[PBE+D3(BJ)] ordered Sn₀.₇₅Ge₀.₂₅S₀.₅Se₁.₅ [P3̄m1, no. 164], +0.8% biaxial strain in the (0001) plane: lattice parameter along the a axis = 3.772 Å, length of lattice vector c = 23.47 Å, crystallographic density D_x = 5.551 g/cm³, avg. NN distance r_NN = 2.665 Å, minimum first-shell coordination distance d_min of Se = 2.625 Å, longest center-to-vertex distance in the Se coordination polyhedron = 2.714 Å
[PBE+U] MnCu₂S₃O₉ [P1̄, no. 2]: lattice parameter along the a axis = 4.827 Å, b-axis lattice constant = 9.342 Å, length of lattice vector c = 11.20 Å
[r²SCAN] wurtzite Si₀.₅Ge₀.₅, at 2 GPa: lattice parameter along the a axis = 3.874 Å, length of lattice vector c = 6.405 Å, crystallographic density D_x = 4.019 g/cm³, avg. NN distance r_NN = 2.378 Å, minimum distance from Si to any other atom = 2.378 Å
[r²SCAN] MgCdHgSe3 [P3m1], +0.8% biaxial strain in the (11-20) plane: lattice parameter along the a axis = 4.330 Å, length of lattice vector c = 10.60 Å, crystallographic density D_x = 5.584 g/cm³, avg. NN distance r_NN = 2.628 Å, minimum first-shell coordination distance d_min of Cd = 2.657 Å, longest center-to-vertex distance in the Cd coordination polyhedron = 2.666 Å
[GGA-PBE] SnPbSi6 [R3m], -1.5% biaxial strain in the (0001) plane: lattice parameter along the a axis = 8.095 Å, length of lattice vector c = 10.03 Å, crystallographic density D_x = 4.327 g/cm³, avg. NN distance r_NN = 2.440 Å, minimum first-shell coordination distance d_min of Pb = 2.599 Å, longest center-to-vertex distance in the Pb coordination polyhedron = 2.756 Å
[PBE+U] Cs2Cr2Al2O7 [Imm2]: lattice parameter along the a axis = 5.728 Å, b-axis lattice constant = 8.893 Å, length of lattice vector c = 9.927 Å
[LDA] PtNiSi₂ [P4mm, no. 99]: lattice parameter along the a axis = 3.253 Å, length of lattice vector c = 4.824 Å, crystallographic density D_x = 10.08 g/cm³, avg. NN distance r_NN = 2.337 Å
[GGA-PBEsol] ordered YIn₀.₅Ga₁.₅N₃ [P31m, no. 157], -3% biaxial strain in the (0001) plane: lattice parameter along the a axis = 5.767 Å, length of lattice vector c = 5.688 Å, crystallographic density D_x = 5.938 g/cm³, avg. NN distance r_NN = 1.994 Å, minimum first-shell coordination distance d_min of Ga = 1.917 Å, longest center-to-vertex distance in the Ga coordination polyhedron = 2.026 Å
[GGA-PBEsol] TiTaRu₂ [Fm3̄m, no. 225]: lattice parameter along the a axis = 6.189 Å, crystallographic density D_x = 12.07 g/cm³, avg. NN distance r_NN = 2.680 Å
[r²SCAN+rVV10] GeBi₂Ga₂Te₇ [P3m1, no. 156]: lattice parameter along the a axis = 4.188 Å, crystallographic density D_x = 6.960 g/cm³, avg. NN distance r_NN = 2.918 Å, minimum first-shell coordination distance d_min of Bi = 3.030 Å, longest center-to-vertex distance in the Bi coordination polyhedron = 3.250 Å
[PBE+U] Co₄VGeO₈ [P1, no. 1]: lattice parameter along the a axis = 5.935 Å, b-axis lattice constant = 5.940 Å, length of lattice vector c = 5.974 Å
[GGA-PBEsol] ScGaAl2O6 [R3]: lattice parameter along the a axis = 4.987 Å, length of lattice vector c = 13.35 Å, crystallographic density D_x = 4.583 g/cm³, avg. NN distance r_NN = 1.912 Å
[GGA-PBE] PbBi [C2/m]: lattice parameter along the a axis = 15.92 Å, b-axis lattice constant = 4.749 Å, length of lattice vector c = 7.432 Å, crystallographic density D_x = 9.874 g/cm³, avg. NN distance r_NN = 3.194 Å, interaxial angle β in the conventional cell = 94.71 degrees
[GGA-PBEsol] HfZr5N6 [P2/m], +1.2% biaxial strain in the (001) plane: lattice parameter along the a axis = 5.633 Å, b-axis lattice constant = 3.250 Å, length of lattice vector c = 7.796 Å, crystallographic density D_x = 8.360 g/cm³, avg. NN distance r_NN = 2.267 Å, minimum first-shell coordination distance d_min of Zr = 2.272 Å
[GGA-PBEsol] In2AlP2As [Cm], -1% uniaxial strain along [010]: lattice parameter along the a axis = 13.62 Å, b-axis lattice constant = 4.059 Å, length of lattice vector c = 5.831 Å, crystallographic density D_x = 4.479 g/cm³, avg. NN distance r_NN = 2.442 Å, minimum first-shell coordination distance d_min of Al = 2.360 Å
[PBE+U] Rb₂Cr₄O₉ [P4₂/m, no. 84]: lattice parameter along the a axis = 5.820 Å, length of lattice vector c = 14.77 Å
[GGA-PBEsol] HfCoNi₂Si₄ [Pm, no. 6], +2% uniaxial strain along [100]: lattice parameter along the a axis = 5.356 Å, b-axis lattice constant = 3.643 Å, length of lattice vector c = 5.412 Å, crystallographic density D_x = 7.512 g/cm³, avg. NN distance r_NN = 2.322 Å, minimum first-shell coordination distance d_min of Co = 2.192 Å
[GGA-PBEsol] LiLaCdP₂ [Pmmm, no. 47]: lattice parameter along the a axis = 3.988 Å, b-axis lattice constant = 4.107 Å, length of lattice vector c = 5.850 Å, crystallographic density D_x = 5.550 g/cm³, avg. NN distance r_NN = 2.612 Å
[GGA-PBEsol] Heusler FeCo₂In [Fm3̄m, no. 225]: lattice parameter along the a axis = 5.890 Å, crystallographic density D_x = 9.381 g/cm³, avg. NN distance r_NN = 2.550 Å; vs measured: a = 5.716 Å (diffraction)
[GGA-PBEsol] Zn2SSe [P-6m2], at 4 GPa: lattice parameter along the a axis = 3.607 Å, length of lattice vector c = 5.892 Å, crystallographic density D_x = 6.046 g/cm³, avg. NN distance r_NN = 2.535 Å, avg. NN distance at the Zn site (7 neighbors) = 2.591 Å
[GGA-PBEsol] Li₂NbBiO₆ [R3, no. 146], R3 order with 70% unlike pairs: lattice parameter along the a axis = 5.346 Å, length of lattice vector c = 14.29 Å, crystallographic density D_x = 5.800 g/cm³, avg. NN distance r_NN = 2.015 Å
[GGA-PBE] ordered Ge₀.₅Si₂.₅N₄ [Pm, no. 6], -1.5% uniaxial strain along [001]: lattice parameter along the a axis = 7.726 Å, b-axis lattice constant = 2.960 Å, length of lattice vector c = 7.625 Å, crystallographic density D_x = 3.547 g/cm³, avg. NN distance r_NN = 1.744 Å, minimum first-shell coordination distance d_min of Ge = 1.806 Å
[r²SCAN] Ti₈CN₃ [C222, no. 21], +1.2% biaxial strain in the (001) plane: lattice parameter along the a axis = 5.954 Å, b-axis lattice constant = 8.996 Å, length of lattice vector c = 5.827 Å, crystallographic density D_x = 4.650 g/cm³, avg. NN distance r_NN = 2.078 Å, minimum first-shell coordination distance d_min of C = 2.089 Å
[GGA-PBEsol] Hf2ZrGeS8 [Pmm2], at 4.5 GPa: lattice parameter along the a axis = 4.554 Å, b-axis lattice constant = 7.818 Å, length of lattice vector c = 6.344 Å, crystallographic density D_x = 5.715 g/cm³, avg. NN distance r_NN = 2.416 Å, avg. NN distance at the Ge site (8 neighbors) = 2.658 Å
[GGA-PBE] Mo4Mn9As [P63/mmc]: lattice parameter along the a axis = 7.565 Å, length of lattice vector c = 8.270 Å
[GGA-PBEsol] TaNb3Co8 [R3m], +1.5% biaxial strain in the (0001) plane: lattice parameter along the a axis = 4.769 Å, length of lattice vector c = 22.79 Å, crystallographic density D_x = 10.34 g/cm³, avg. NN distance r_NN = 2.471 Å, minimum first-shell coordination distance d_min of Nb = 2.711 Å, longest center-to-vertex distance in the Nb coordination polyhedron = 2.933 Å
[GGA-PBE] ordered In₀.₅Ga₀.₅As [Cm, no. 8], +1.2% uniaxial strain along [100]: lattice parameter along the a axis = 22.23 Å, b-axis lattice constant = 4.209 Å, length of lattice vector c = 7.323 Å, crystallographic density D_x = 5.173 g/cm³, avg. NN distance r_NN = 2.543 Å, minimum first-shell coordination distance d_min of As = 2.485 Å
[GGA-PBE] orthorhombic lead hafnate [Pbam, no. 55], -1% uniaxial strain along [010]: lattice parameter along the a axis = 5.919 Å, b-axis lattice constant = 11.66 Å, length of lattice vector c = 8.261 Å, crystallographic density D_x = 10.11 g/cm³, avg. NN distance r_NN = 2.163 Å, minimum first-shell coordination distance d_min of Hf = 2.043 Å; vs measured: PbHfO3 (Pbam): a = 5.84, b = 11.7, c = 8.19 Å (single crystal, 295 K, single-crystal X-ray diffraction, on the paper's own axes)
[GGA-PBE] FeAsS (iron sulfarsenide) [P2₁/c, no. 14], -1.5% biaxial strain in the (100) plane (remark: doubtful): lattice parameter along the a axis = 5.750 Å, b-axis lattice constant = 5.582 Å, length of lattice vector c = 5.671 Å, crystallographic density D_x = 6.392 g/cm³, avg. NN distance r_NN = 2.235 Å, minimum first-shell coordination distance d_min of S = 2.177 Å; vs measured: FeAsS (P21/c): a = 5.761, b = 5.684, c = 5.767 Å (single crystal, 298 K, single-crystal X-ray diffraction, on the paper's own axes); unstrained FeAsS (arsenopyrite, P21/c): density 6.18 g/cm³ (calculated from cell, X-ray cell)
[GGA-PBEsol] Ni₆TlAlN₂ [P4/mmm, no. 123], +2.25% biaxial strain in the (001) plane: lattice parameter along the a axis = 3.867 Å, length of lattice vector c = 7.448 Å, crystallographic density D_x = 9.116 g/cm³, avg. NN distance r_NN = 2.051 Å, minimum first-shell coordination distance d_min of Al = 2.575 Å, longest center-to-vertex distance in the Al coordination polyhedron = 2.735 Å
[GGA-PBE] TmMnP2 [P4/nmm]: lattice parameter along the a axis = 3.665 Å, length of lattice vector c = 9.612 Å
[GGA-PBEsol] ordered Hf₀.₅Ti₀.₅Si [P2₁/m, no. 11], -1.6% uniaxial strain along [001]: lattice parameter along the a axis = 5.113 Å, b-axis lattice constant = 3.709 Å, length of lattice vector c = 6.566 Å, crystallographic density D_x = 7.537 g/cm³, avg. NN distance r_NN = 2.518 Å, minimum first-shell coordination distance d_min of Ti = 2.572 Å